Computed values

Calculations on PdRuYSi₂ in I4̄m2 with LDA (VWN) yield a DOS near EF (about ±0.2 eV) of 0.475 states/eV per atom. With hybrid DFT (HSE06), we obtain for SnBe₂GeAs₄ in I4̄ (-1% (001) biaxial strain) a calculated VBM–CBM gap of 1.25 eV. With BEEF-vdW, we obtain for CuAl2 in Cmcm an average volume per atom of 14.8 Å^3/atom. In experiments on CuAl2 (I4/mcm), the volume is 14.96 Å³/atom (diffraction). Calculations on SnAgSb in P3m1 with DFT (PBEsol) (remark: without LO-TO splitting) yield an ω_max(Γ) of 134 cm⁻¹. Calculations on CoMnHfGe in F4̄3m with DFT (PBEsol) yield a B0 of 208 GPa. With optB86b-vdW, we obtain for AlB₃N₄ in P4̄m2 a heat of formation of -1.21 eV atom⁻¹. Calculations on Ag₅Co in Cmmm (at the lattice parameters of PtAg₅) with PBEsol+DMFT yield a maximum PM-phase persistent d-shell moment of 1.885 μ_B and a maximum equal-time d-shell moment of 1.959 μ_B. Calculations on Ge₅SnS₅Te in P3m1 (-3.6% (0001) biaxial strain) with rVV10 (remark: without LO-TO splitting) yield an ω_max(Γ) of 308 cm⁻¹.